First-principles data

Task: estimate the PBEsol result for Mg$_5$Si$_3$ in No. 176.
Answer: bulk modulus 62 GPa

Q: What does r2SCAN+U give for KAg$_{23}$Ni$_7$InF$_{48}$ in No. 1?
A: The bulk modulus is 68 GPa.

Task: estimate the r²SCAN result for PbCu$_4$Au$_3$O$_{12}$ in No. 65.
Answer: bulk modulus 165 GPa

Task: estimate the r2SCAN+rVV10 result for Cd$_2$ZnTeSe$_2$ in No. 156.
Answer: bulk modulus 53 GPa

Task: estimate the r²SCAN result for Ni$_8$Al$_2$P in No. 139.
Answer: bulk modulus 204 GPa

Q: What does r2SCAN+U give for cesium chromate in No. 62?
A: The bulk modulus is 25 GPa.

Task: estimate the r²SCAN result for RbBaHfTaO6 in Cmcm.
Answer: bulk modulus 116 GPa

Q: What does r²SCAN give for LiY4AlSi2 in Pmm2?
A: The bulk modulus is 65 GPa.

Q: What does r2SCAN+rVV10 give for AgNb$_2$Se$_4$ in No. 166?
A: The bulk modulus is 60 GPa.

Q: What does r²SCAN give for Gd9BiO15 in P-1?
A: The bulk modulus is 83 GPa.

Task: estimate the r²SCAN result for YSn$_2$O$_3$Cl in No. 129.
Answer: bulk modulus 44 GPa

Task: estimate the r2SCAN+U result for A-site-ordered perovskite calcium copper titanate.
Answer: bulk modulus 227 GPa
As measured, CaCu3Ti4O12 (Im-3) has a bulk modulus of 212 GPa (powder, energy-dispersive X-ray diffraction to 46 GPa at room temperature).

Task: estimate the r²SCAN result for Sc$_2$ZrN$_3$ in No. 139.
Answer: bulk modulus 232 GPa

Q: What does r²SCAN give for CaTh$_4$(AsO$_4$)$_6$ in No. 1?
A: The bulk modulus is 58 GPa.

Task: estimate the r²SCAN result for Ta$_2$Se$_3$ in No. 11.
Answer: bulk modulus 71 GPa

Task: estimate the r²SCAN result for Hg2Pt3S8 in R-3m.
Answer: bulk modulus 44 GPa

Task: estimate the r2SCAN+rVV10 result for TlBO$_3$ in No. 167.
Answer: bulk modulus 148 GPa

Task: estimate the r2SCAN+rVV10 result for Mg$_3$In$_2$SnTe$_8$ in No. 81.
Answer: bulk modulus 26 GPa

Q: What does r2SCAN+rVV10 give for SnGe$_6$Si in No. 160?
A: The bulk modulus is 70 GPa.

Task: estimate the r2SCAN+rVV10 result for Pb2MgSe3 in Pnma.
Answer: bulk modulus 30 GPa

Q: What does r2SCAN+rVV10 give for LiUO$_3$Cl in No. 74?
A: The bulk modulus is 48 GPa.

Task: estimate the r2SCAN+U result for GaMo$_7$Si$_{15}$AsO$_{48}$ in No. 1.
Answer: bulk modulus 113 GPa

Task: estimate the r2SCAN+rVV10 result for Cs$_2$AgSbTe$_4$ in No. 70.
Answer: bulk modulus 12 GPa

Q: What does r²SCAN give for SrMgO2 in Pnma?
A: The bulk modulus is 111 GPa.

Task: estimate the r²SCAN result for ZnTa$_2$N$_4$ in No. 227.
Answer: bulk modulus 223 GPa

Task: estimate the r²SCAN result for LiSr$_3$YMg$_7$N$_8$ in No. 156.
Answer: bulk modulus 106 GPa

Q: What does r²SCAN give for potassium dititanate in No. 55?
A: The bulk modulus is 87 GPa.

Task: estimate the PBEsol result for RbNa$_9$Pt$_{14}$Cu$_5$Au in No. 12.
Answer: bulk modulus 114 GPa

Q: What does r²SCAN give for GaAl$_3$O$_6$ in No. 7?
A: The bulk modulus is 250 GPa.

Q: What does r²SCAN give for Mg$_2$NiIr$_2$Si in No. 63?
A: The bulk modulus is 176 GPa.

Q: What does r²SCAN give for TmMo$_6$S$_8$ in No. 148?
A: The bulk modulus is 98 GPa.

Q: What does r²SCAN give for YSc2Mg12Si in P21/m?
A: The bulk modulus is 43 GPa.